crystal & space group & case & theory & remark & result & experimental value \\
\hline
tetragonal BeO₄SrZn₂ & #121 & - & DD-r²SCANH with spin-orbit coupling & - & difference between the lowest direct and fundamental band gaps (E_dir − Eg) in DD-r2SCANH 0.07 eV & - \\
cubic magnesium monoxide (MgO) & #216 & - & Boltzmann equation in r²SCAN+rVV10 & - & max-to-min anisotropy ratio of the phonon thermal conductivity at 300 K from r²SCAN BTE calculations 1.00; minimum over directions of the lattice thermal conductivity κl at 300 K from r2SCAN Boltzmann transport 128.82 W m⁻¹ K⁻¹; r2SCAN+vdW average phonon linewidth-to-frequency ratio at 300 K 0.4 %; average lattice thermal conductivity at 300 K from the Boltzmann transport equation with r2SCAN 128.82 W m⁻¹ K⁻¹ & MgO (Fm-3m): thermal conductivity 38 W/(m K) (polycrystal, 311 K, spectroscopically pure) \\
orthorhombic CsErTe₃Zn & #63 & - & HSE06 & 4f levels left out & calculated smallest valence-to-conduction band separation at the same k-point 2.14 eV & band gap 2.12 eV (approximate value) \\
tetragonal Ag₂GaInSe₄ & #82 & - & r2SCAN & - & largest principal value of the r2SCAN BTE lattice thermal conductivity tensor at 300 K 0.70 W m⁻¹ K⁻¹ & - \\
orthorhombic CsLuTe₃Zn & #63 & - & Boltzmann equation in r²SCAN+rVV10 & - & ratio of coherence conductivity κc to total lattice thermal conductivity κL at 300 K (BTE with the r2SCAN functional) 5.92 %; max-to-min anisotropy ratio of the phonon thermal conductivity at 300 K from r²SCAN BTE calculations 4.03; minimum over directions of the lattice thermal conductivity κl at 300 K from r2SCAN Boltzmann transport 0.50 W m⁻¹ K⁻¹; average phonon broadening relative to mode frequency at 300 K from the BTE with the r2SCAN functional 2.06 %; average lattice thermal conductivity at 300 K from the Boltzmann transport equation with r2SCAN 1.25 W m⁻¹ K⁻¹ & - \\
rhombohedral CdInPS & #160 & - & r2SCAN & - & V/N 25.6 Å³ per atom & - \\
Ti4N3 & R-3m & (10-14) surface & r2SCAN & - & γ_surf 2.20 J m-2 & - \\
hexagonal PdTlY & #189 & - & r2SCAN & - & V/N 22.2 Å³ per atom & volume 21.67 Å³/atom (diffraction) \\
BaCuSi & P213 & - & r2SCAN & - & r2SCAN resistivity of a square wire of width 8 nm at 300 K, including any spin-orbit correction 145.4 μΩ·cm; Drude momentum relaxation time of electrons at 300 K in r2SCAN, with any spin-orbit coupling correction included 12.5 fs; r2SCAN Ziman electron-phonon resistivity at 77 K, SOC-corrected where applicable 15.40 μΩ·cm; r2SCAN plasma energy including any spin-orbit correction 2.02 eV; d ln ρe-ph/dT at T = 300 K (r2SCAN, SOC-corrected where applicable) 0.365 % per K; ratio of the resistivity along the least conductive direction to that along the most conductive 1.00 & - \\
orthorhombic barium vanadium trisulfide & #36 & - & r2SCAN & - & ρ_calc 4.05 g cm⁻³; decomposition energy (negative if stable) 15 meV/atom; E_coh 4.77 eV atom⁻¹ & BaVS3 (hexagonal, P63/mmc): density 4.28 g/cm³ (X-ray diffraction) \\
triclinic Na₄NiO₄ & #2 & - & r²SCAN+U & - & E_form -1.33 eV atom⁻¹ & - \\
monoclinic trirutile CrO₆Ta₂ & - & gap: HSE06, wavelength: 193, thickness: 500 & r²SCAN+U with independent particles and HSE06's gap, at long wavelengths & - & static refractive index in the independent-particle approximation 2.60; long-wavelength birefringence in the independent-particle approximation 0.223 & - \\